Computed values

Formula & Space group & Functional & V/N [Å^3/atom] & expt. \\
\hline
S$_{4}$ThY$_{2}$ & #123 & r²SCAN & 24.5 & - \\
Fe$_{2}$O$_{3}$ & #31 & r²SCAN+U & 10.7 & Fe2O3 (R-3c): volume 10.06 Å³/atom (diffraction) \\
Ag$_{2}$Cl$_{4}$Ni & #65 & GGA-PBE & 23.7 & - \\
AsFeLi & #189 & r²SCAN & 15.2 & AsFeLi (P4/nmm): volume 14.94 Å³/atom (100 K, diffraction) \\
Cl$_{5}$PdRb$_{2}$Tl & #129 & r²SCAN & 30.5 & - \\
NiFeV2O8 & P1 & r²SCAN+U & 11.4 & - \\
NaCo2VO6 & Cm & r²SCAN+U & 11.7 & - \\
B2 MgTl & Pm-3m & r²SCAN & 23.9 & volume 23.88 Å³/atom (diffraction) \\
Cd$_{2}$Fe$_{2}$Mn$_{5}$S$_{10}$ & #2 & r²SCAN+rVV10 & 17.9 & - \\
GdLuAu2 & Fm-3m & r²SCAN & 22.6 & - \\
IOTl$_{3}$ & #62 & r²SCAN+rVV10 & 31.3 & - \\
In$_{2}$SeTe$_{2}$ & #44 & r²SCAN+rVV10 & 33.8 & - \\
NaO$_{8}$Sb$_{3}$ & #148 & r²SCAN & 11.1 & - \\
BeMg$_{4}$Ni$_{2}$ & #139 & r²SCAN+rVV10 & 16.9 & - \\
NaLu2HF6 & Cm & r²SCAN & 11.7 & - \\
PbSr & #63 & GGA-PBE & 37.4 & volume 35.66 Å³/atom (diffraction) \\